Calculated properties

Bi4TeSO12 (C222) by MACE-MPA-0+D3(BJ) (machine-learned potential) => V/N 14.1 A^3/atom
HfV3P2 (I4mm) by HSE12s => V/N 13.7 A^3/atom
CeAgGe (P63mc) by rev-vdW-DF2 => V/N 22.2 A^3/atom; vs measured: volume = 22.98 Å³/atom (diffraction)
wolframite InTaO4 (P2/c) by PET-OMAD-S (machine-learned potential) => V/N 12.1 A^3/atom; vs measured: volume = 11.98 Å³/atom (diffraction)
CuAgB2S2Se2 (C2) by GGA-PBEsol => V/N 16.1 A^3/atom
CsCl-type MnZn by DFT-LDA => V/N 12.1 A^3/atom; vs measured: volume = 14.47 Å³/atom (diffraction)
LaOsSi3 (I4mm) by rev-vdW-DF2 => V/N 18.4 A^3/atom
δ-Pd2Al3 by r2SCAN meta-GGA => V/N 15.9 A^3/atom
Ge2Se3 (R-3m) by DFT-LDA => V/N 20.9 A^3/atom
Y2ZnIn (P4/mmm), +2.4% [001] uniaxial strain by HSE06 hybrid DFT => V/N 24.9 A^3/atom
ordered Sn0.5Si0.125Ge0.375 (Pmm2) by DFT-LDA => V/N 27.7 A^3/atom
Rb2YScSe3S (Pm) by r2SCAN meta-GGA => V/N 28.3 A^3/atom
CaCo2SiSb (I4mm) by HISS => V/N 16.6 A^3/atom
TiTe2 (Pbcn) by DFT-LDA => V/N 25.7 A^3/atom; vs measured: TiTe2 (P-3m1): volume = 26.76 Å³/atom (diffraction)
CaRu2Al3 (P4/mmm) by SevenNet-0 (machine-learned potential) => V/N 16.7 A^3/atom
CuAu2Zn (I-4m2) by HSE06 hybrid DFT => V/N 15.4 A^3/atom
MgCdZn2S3Se (Cm) by optB88-vdW => V/N 22.9 A^3/atom
TiPt2S2Se4 (P3m1) by GFN1-xTB (tight binding) (remark: doubtful: it relaxed to a cell whose proportions differ from the given one's by over 8%) => V/N 17.9 A^3/atom
LaScO3 (P21/m) by r2SCAN meta-GGA => V/N 15.9 A^3/atom; vs measured: LaScO3 (Pnma): volume = 13.31 Å³/atom (diffraction)
CuAlS2 (P-4m2), under 6 GPa by r2SCAN meta-GGA => V/N 17.2 A^3/atom; vs measured: CuAlS2 (I-42d) at ambient pressure: volume = 18.57 Å³/atom (diffraction)
ScZn3 (P63/mmc) by GGA-PBEsol => V/N 15.7 A^3/atom
BaClBr (Pnma) by AM05 => V/N 34.1 A^3/atom
B3Al2As4Sb (R3m) by TM => V/N 17.9 A^3/atom
alpha-Ti, +1% [0001] uniaxial strain by HISS => V/N 17.2 A^3/atom; vs measured: unstrained Ti (P63/mmc): volume = 17.66 Å³/atom (diffraction)
InCu2Bi (Pmmn) by HSE06 hybrid DFT => V/N 20.2 A^3/atom
TaPtGa (P63/mmc) by HSE06 hybrid DFT => V/N 15.7 A^3/atom
B6P (R-3m), at 15 GPa by r2SCAN meta-GGA => V/N 8.2 A^3/atom
L12 ZnPt3 (Pm-3m) by SevenNet-0 (machine-learned potential) => V/N 15.3 A^3/atom; vs measured: volume = 14.75 Å³/atom (diffraction)
ZnGeP2 (P-4m2) by r2SCAN meta-GGA => V/N 19.8 A^3/atom; vs measured: ZnGeP2 (I-42d): volume = 20.05 Å³/atom (diffraction)
ordered Cs2Se0.5Te0.5 (R-3m) by r²SCAN+D3(BJ) => V/N 53.8 A^3/atom
rock-salt GaN (Fm-3m) by DFT-LDA => V/N 9.3 A^3/atom; vs measured: GaN (P63mc): volume = 11.52 Å³/atom (diffraction)
InAlBSb3 (Pmn21) by PET-OMAD-S (machine-learned potential) => V/N 26.3 A^3/atom